- SnLa4Te3 (space group P2/c): r2SCAN volume per atom 35 Å³/atom
- RbSH (space group P2_1/m): r2SCAN+rVV10 volume per atom 26 Å³/atom
- Zn3NbZr4 (space group P4/mmm): r2SCAN volume per atom 19 Å³/atom
- skippenite (Bi2TeSe2) (space group R-3m): r2SCAN+rVV10 volume per atom 31 Å³/atom [experiment: volume 29.43 Å³/atom (diffraction)]
- ZnN6 (space group P2_1/c): HSE06+D3 volume per atom 14 Å³/atom
- Au2ZnO4 (space group I4_1/amd): r2SCAN+U volume per atom 14 Å³/atom
- CsAgSe2O8 (space group C2/m): r2SCAN volume per atom 17 Å³/atom
- IrScO4 (space group P2_1/c): r2SCAN volume per atom 11 Å³/atom
- Ti3GeO8 (space group Cmmm): r2SCAN+rVV10 volume per atom 10 Å³/atom
- ordered Cd0.5Zn0.5Se0.5S0.5 (space group R3m): HSE06+D3 volume per atom 23 Å³/atom
- CaAu4Si2 (space group Cmmm): r2SCAN volume per atom 19 Å³/atom
- In7CdK2 (space group P-4m2): r2SCAN volume per atom 30 Å³/atom
- Sn2La2O7 (space group Fd-3m): r2SCAN volume per atom 14 Å³/atom
- WC-type MoN: r2SCAN volume per atom 10 Å³/atom [experiment: MoN (P63mc): volume 10.01 Å³/atom (diffraction)]
- TiVSnC (space group P-3m1): r2SCAN volume per atom 14 Å³/atom
- ZnLa4Te3 (space group R-3m): rev-vdW-DF2 volume per atom 33 Å³/atom
- ordered Zr0.2Ti0.8C (space group C2/m): r2SCAN volume per atom 11 Å³/atom
- MnSr4As4 (space group P4_2/nmc): r2SCAN volume per atom 29 Å³/atom
- Zn16Cu7Hf6 (space group Fm-3m): r2SCAN volume per atom 15 Å³/atom
- Sn2TiO4 (space group P4_2/mbc): r2SCAN0 volume per atom 15 Å³/atom
- Al2SeO6 (space group P4_2/mnm): HSE06 volume per atom 9 Å³/atom
- RhErSr3O6 (space group R-3c): r2SCAN+rVV10 volume per atom 14 Å³/atom
- Zn4RbP3 (space group P4/mmm): HSE06 volume per atom 21 Å³/atom [experiment: volume 20.74 Å³/atom (200 K, diffraction)]
- GaMg2CuSe4 (space group I-42m): r2SCAN volume per atom 24 Å³/atom
- Sn2CdBeAs4 (space group I-4): r2SCAN volume per atom 25 Å³/atom
- Er2Te4O11 (space group C2/c): HSE06 volume per atom 14 Å³/atom [experiment: volume 14.23 Å³/atom (diffraction)]
- MoMnSr2O6 (space group I4/mmm): r2SCAN volume per atom 12 Å³/atom [experiment: MoMnSr2O6 (P21/c): volume 12.81 Å³/atom (diffraction)]
- melilite-type MgBa2Ge2O7: HSE06 volume per atom 16 Å³/atom
- ZrTeS (space group P3m1): r2SCAN+rVV10 volume per atom 27 Å³/atom
- PbGaSb (space group I4mm): r2SCAN+rVV10 volume per atom 26 Å³/atom
- SnCdAg2Te3S (space group Cm): r2SCAN+rVV10 volume per atom 31 Å³/atom
- CaHgCd2Se4 (space group I-42m): r2SCAN+rVV10 volume per atom 30 Å³/atom